Computed values

## monoclinic AlAuCs2H6 (Cm, no. 8), at the lattice parameters of Cs2AuGaH6
rMS-RPBEl results
calculated band gap: 3.98 eV

## Ca2Co4Si2GeSb (Amm2)
SevenNet-l3i5 (machine-learned potential) results
transverse speed of sound in a polycrystal: 2.687 km/s
elastic Debye temperature: 351.9 K

## rhombohedral BaO3Ti, +0.75% strain applied along the [11-20] axis
DFT (r2SCAN) results
lowest optical phonon at the zone centre (negative if imaginary): 166.3 cm⁻¹
mean electronic relative permittivity: 5.243
long-wavelength refractive index (mean over directions): 2.290
experimental value: unstrained BaO3Ti (P4mm): electronic permittivity = 5.4; unstrained BaO3Ti (perovskite): refractive index = 2.4 (single crystal, n0)

## trigonal C6Nb2Si3Ta (P3m1, no. 156)
DFT (r2SCAN) results
density of states within about 0.4 eV of the Fermi level: 0.297 states/eV per atom

## InLiSn (F-43m)
HSEsol results
density of states within about 0.2 eV of the Fermi level: 0.376 states/eV per atom
mean Fermi velocity: 12.61 10⁵ m/s

## BaMg3S4 (P63/mmc)
DFT (PBEsol) results
remark: without LO-TO splitting
highest zone-center phonon frequency: 360 cm⁻¹

## trigonal HfPtS6Sn (P312, no. 149)
BEEF-vdW results
formation energy: -0.76 eV per atom

## trigonal Pt3Se10SnZr (P3m1, no. 156), external pressure of 6 GPa
r²SCAN+D3(BJ) results
remark: without LO-TO splitting
highest zone-center phonon frequency: 279 cm⁻¹

## rhombohedral ordered Hf0.75Ti0.25S2 (R-3m, no. 166)
DFT-LDA results
volume: 20.5 Å³ per atom

## Al2Ge2O7 (C2/m)
DFT (r2SCAN) results
volume: 10.7 Å³ per atom
experimental value: Al2Ge2O7 (C2/c): volume = 11.39 Å³/atom (diffraction)

## orthorhombic Al4InLa2Zn3 (Amm2, no. 38)
hybrid DFT (HSE06) results
remark: without LO-TO splitting
highest zone-center phonon frequency: 284 cm⁻¹

## cubic Co3Si (Pm-3m, no. 221)
MACE-MPA-0 (machine-learned potential) results
volume: 10.5 Å³ per atom